Calculated properties

Crystal, Symmetry, System, experiment, Method, Remark, Result
CuSr, P63/mmc, -, -, vdW-DF-cx, -, volume 29.2 Å³/atom
NaPbCoH6, Cm, -, -, MGGAC, -, hole mass (harmonic mean over directions) 1.050 m_e
MgZrCo2, Fm-3m, -, -, DFT (PBEsol), -, volume 14.1 Å³/atom
GaCs6BAs4, C2, -, -, DFT-LDA, -, theoretical smallest direct gap 1.143 eV
SnZrS4, P-4m2, -1% uniaxial strain along [001], -, DFT (PBEsol), -, "energy relative to the unstrained cell 0.360 meV/atom; uniaxial stress, positive in tension -0.462 GPa"
manganese disulfide, P63mc, -3.6% biaxial strain in the (0001) plane, -, DFT-LDA, doubtful, "magnetocrystalline anisotropy (positive for an easy axis) -0.104 meV/atom; magnetocrystalline anisotropy per volume (positive for an easy axis) -1.117 MJ/m³; orbital moment of the most magnetic element 0.000 μB; energy relative to the unstrained cell 12.94 meV/atom; mean in-plane stress, positive in tension -4.002 GPa"
ordered BaS0.2Se0.8, Immm, -, -, DFT (r2SCAN), -, theoretical band gap 2.40 eV
Re3Ir, Pm-3m, +2% biaxial strain in the (001) plane, -, MN12-L, -, theoretical band gap 0.00 eV
scheelite-type SrMoO4, I41/a, at 4 GPa, SrMoO4 (I41/a) at ambient pressure: volume 14.71 Å³/atom (diffraction), MACE-MPA-0 (machine-learned potential), -, volume 14.6 Å³/atom
Ge4SiC, P3m1, at 5 GPa, -, DFT (r2SCAN), -, lattice constant a 3.652 Å; lattice constant c 9.142 Å; density 5.200 g/cm³; mean distance to the nearest neighbour 2.184 Å; shortest distance from Si to its first shell of neighbours 2.167 Å; longest distance from Si to its first shell of neighbours 2.342 Å
NbMnIrAl, F-43m, -, -, r2SCAN+rVV10, -, theoretical band gap 0.00 eV
ordered Ga0.8Al0.2P, R3m, +1.6% biaxial strain in the (0001) plane, -, DFT-LDA, -, hole mass (harmonic mean over directions) 0.216 m_e